Calculated properties

## orthorhombic Bi₂Se₃ (001), 22.9 Å thick
GGA-PBE results
electron affinity: 4.4 eV

## GaSe, neutral missing Se atom in a sheet, supercell size: 36 atoms
HSE06@PBE results
remark: doubtful
electron affinity: 4.5 eV

## SnPtS₄ (No. 10), ultrathin sheet, 2-layer-thick film
PBE+D3(BJ) results
electron affinity: 4.8 eV

## Hf₄ZrS₁₀ (No. 12), ultrathin sheet, 2-layer-thick film
DFT-LDA results
electron affinity: 5.5 eV

## HfZrS₄ (No. 12), ultrathin sheet, 3-layer-thick film
r2SCAN+rVV10 results
electron affinity: 5.3 eV

## InGaSe2 (Pm), sheet, 1 layer
HSE06@PBE results
electron affinity: 3.9 eV

## NaCl-type NaBr (001), 5.9 Å thick
r2SCAN meta-GGA results
electron affinity: 1.6 eV
expt.: NaBr (Fm-3m): electron affinity 0.4 eV (experimental parameter quoted from the review by Poole et al.)

## Ga₆Te₅Se, ultrathin sheet
r2SCAN meta-GGA results
remark: doubtful
electron affinity: 3.7 eV

## wurtzite AgBr (112̄0) (No. 186), 4.4 Å thick
GGA-PBE results
electron affinity: 3.7 eV
expt.: AgBr (Fm-3m): electron affinity 3.5 eV (p-type)

## WMoO₆ (No. 6), ultrathin sheet, 1L
vdW-DF-C09 results
remark: doubtful
electron affinity: 7.6 eV

## ZrSSe, neutral missing Se atom (site 2 of 3) in a sheet, supercell size: 24 atoms
HSE06 hybrid DFT results
remark: doubtful: the k-mesh, or the interpolation on it, may be too coarse
electron affinity: 4.7 eV

## 3R-MoSSe (R3m), sheet, 2 layers
revTPSS results
remark: doubtful
electron affinity: 3.7 eV

## ZrS2 (P21/c), (001) surface, 9.3 Å film
GGA-PBE results
electron affinity: 4.2 eV

## Al₂GeSiO₇ (010) (No. 8), 7.8 Å thick
GGA-PBE results
electron affinity: 4.5 eV

## wurtzite MgTe (P63mc), (11-20) surface, 11.5 Å film
HSE06 hybrid DFT results
electron affinity: 2.9 eV

## BaSiN₂ (001) (No. 64), 11.3 Å thick
RPBE results
electron affinity: 1.2 eV

## HfTiO₄ (010) (No. 11), 5.8 Å thick
HSE06 hybrid DFT results
electron affinity: 2.8 eV

## Ge₃N₄, (0001) thin film, thickness ≈ 8 Å
PBE0@PBE results
electron affinity: 4.6 eV

## moganite (SiO₂) (No. 15), (001) surface plane, 10.3 Å thick
GGA-PBEsol results
electron affinity: 4.8 eV
expt.: SiO2 (amorphous): electron affinity 0.9 eV (298 K)

## GaAl2Sb3 (Imm2), (010) surface, 19.8 Å film
TPSS results
electron affinity: 4.1 eV

## monoclinic Ga₂O₃ (001), 5.6 Å thick
DFT-LDA results
electron affinity: 5.5 eV
expt.: Ga2O3 (C2/m): electron affinity 4 eV

## YPO₄, (100) thin film, thickness ≈ 10 Å
PBE0@PBE results
electron affinity: 1.4 eV

## wurtzite BeSe (112̄0) (No. 186), 14.6 Å thick
GGA-PBE results
electron affinity: 2.8 eV

## BiSbSe₂Te (No. 12), ultrathin sheet, 2-layer-thick film
PBE0@PBE results
electron affinity: 4.3 eV